Calculated properties

When NaRbZnS2 in P3m1 is calculated with r2SCAN0, the calculated VBM–CBM gap is 2.98 eV.
When Hf2ZrN in Cmmm (+2.4% uniaxial strain along [010], other dimensions held) is calculated with optB88-vdW, the calculated VBM–CBM gap is 0.00 eV.
When In2BiSbS2 in Cm, #8 (uniaxially strained by -1% along [010]) is calculated with DD-r2SCANH, the calculated VBM–CBM gap is 1.59 eV.
We ran DSH on YBiV2O8 in I-4m2, #119 and found that its calculated VBM–CBM gap is 5.03 eV. In experiments on Bi0.5Y0.5VO4 (alloy, I41/amd), the band gap is 2.7 eV (diffuse reflectance onset).
We ran HSE06 on CaTiO3 in R-3 and found that its calculated VBM–CBM gap is 5.42 eV. Measurements on CaTiO3 (Pnma) find a band gap of 3.62 eV.
When NiPt in R-3m, #166 ((10-10)-plane biaxial strain: +2.25%, cell clamped out of plane) is calculated with r²SCAN, the calculated VBM–CBM gap is 0.00 eV. Experiment gives unstrained Pt0.5Ni0.5 (alloy, disordered fcc, Fm-3m) a band gap of 0 eV (a metal, no gap).
When NaSnGaF6 in P3, #143 (keeping the InSnGaF6 lattice) is calculated with rVV10, the calculated VBM–CBM gap is 3.91 eV.
When ZrV2CN2 in Imm2, #44 is calculated with PBEsol, the calculated VBM–CBM gap is 0.00 eV.